InAl3As2Sb2 (Cm, monoclinic) by PET-OMat-S (machine-learned potential) => bulk modulus B0 52 GPa
Mn3Co5 (Pmm2, orthorhombic) by MACE-MPA-0 (machine-learned potential) => bulk modulus B0 177 GPa
FeCoPt4Ni2 (I4/mmm, tetragonal) by EAM (force field) => bulk modulus B0 218 GPa
CoNiB2 (C2/m, monoclinic) by r²SCAN => bulk modulus B0 298 GPa
SrInAlS4 (P4/nbm, tetragonal) by HISS => bulk modulus B0 37 GPa
Mg3CdSc6Ag2 (I4mm, tetragonal) by MACE-MPA-0 (machine-learned potential) => bulk modulus B0 57 GPa
HfTa2Ge2 (P4/mbm) by PBEsol => bulk modulus B0 186 GPa
CsCdAs (P4/nmm) by PBEsol => bulk modulus B0 22 GPa
LaO3 (Cmcm, orthorhombic) by SevenNet-0 (machine-learned potential) => bulk modulus B0 78 GPa
Ni5GeAs2 (Immm, orthorhombic) by PET-OMat-S (machine-learned potential) => bulk modulus B0 156 GPa
TaWNb2Si4P4 (I4mm, tetragonal) by PET-MAD-S 1.6 (machine-learned potential) => bulk modulus B0 167 GPa
oP10-FeB4 by PBEsol => bulk modulus B0 291 GPa; vs experimental value: bulk modulus 252 GPa (orthorhombic Pnnm, 300 K, single crystal X-ray diffraction in diamond anvil cell)
Sc2CuAl (P4/mmm, tetragonal) by HSE06 => bulk modulus B0 85 GPa
Mg2GeO4 (P-3m1, trigonal) by PBEsol0 => bulk modulus B0 123 GPa; vs experimental value: Mg2GeO4 (Pnma): bulk modulus 124.6 GPa (powder, synchrotron XRD in a diamond-anvil cell)
NaTaOCl4 (C2/m, monoclinic) by optB88-vdW => bulk modulus B0 34 GPa
FeAlO4 (I41md, tetragonal) by PBEsol (remark: not the ground state) => bulk modulus B0 225 GPa
Cs4CuAg3O4 (Fmm2, orthorhombic) by HSE06 => bulk modulus B0 23 GPa
Fe4NiAl5 (P4/mmm) by MACE-MPA-0 (machine-learned potential) => bulk modulus B0 153 GPa
BeSiP2 (Pmn21) by PBEsol => bulk modulus B0 95 GPa
Zr6ZnBiSb (P-6, hexagonal) by PET-OMAD-S (machine-learned potential) => bulk modulus B0 100 GPa
RhPt2B (Pmmn, orthorhombic) by PBEsol => bulk modulus B0 253 GPa
NaAgIn2Te4 (I-42m) by PBEsol => bulk modulus B0 33 GPa
ZrSe2Br2 (P-1, triclinic) by rVV10 => bulk modulus B0 25 GPa
Zn3STe2 (Imm2, orthorhombic) by SevenNet-0+D3(BJ) (machine-learned potential) => bulk modulus B0 58 GPa
CsAsH (C2/m) by PBEsol => bulk modulus B0 11 GPa
TaIr5 (Cmmm) by MACE-MPA-0 (machine-learned potential) => bulk modulus B0 372 GPa
CdHg3SSe3 (Amm2) by r²SCAN => bulk modulus B0 52 GPa
V2PdAg (C2/m, monoclinic) by r²SCAN => bulk modulus B0 185 GPa
MgCd3S3Se (Pmmm, orthorhombic) by MACE-MPA-0 (machine-learned potential) => bulk modulus B0 70 GPa
ScHfCu (P4/nmm, tetragonal) by N12 => bulk modulus B0 93 GPa
Sr2TaTiNi2As4 (C222, orthorhombic) by PBEsol => bulk modulus B0 76 GPa
RuCoNi (Pmm2, orthorhombic) by MACE-MPA-0 (machine-learned potential) => bulk modulus B0 227 GPa